1. monoclinic digallium trisulfide [Cc], [010] axis strained by -1.5%, remaining dimensions unchanged: DFT-HSE06 calculated energy gap 2.94 eV [expt.: unstrained Ga2S3 (monoclinic, Cc): band gap = 3.05 eV (single crystal, 300 K, thermoreflectance)]
2. Mg2Cd3Te5 [I-4m2], +1.6% uniaxial strain along [100]: DFT-HSE06 calculated energy gap 2.08 eV [expt.: Cd0.6Mg0.4Te (alloy, F-43m): band gap = 2.35 eV (film, 5 K)]
3. tellurium [R-3]: DFT-r2SCAN calculated energy gap 0.89 eV [expt.: Te (hexagonal, P3121): band gap = 0.33 eV]
4. LuNa2GaS4 [I-4]: DFT-PBEsol calculated energy gap 2.99 eV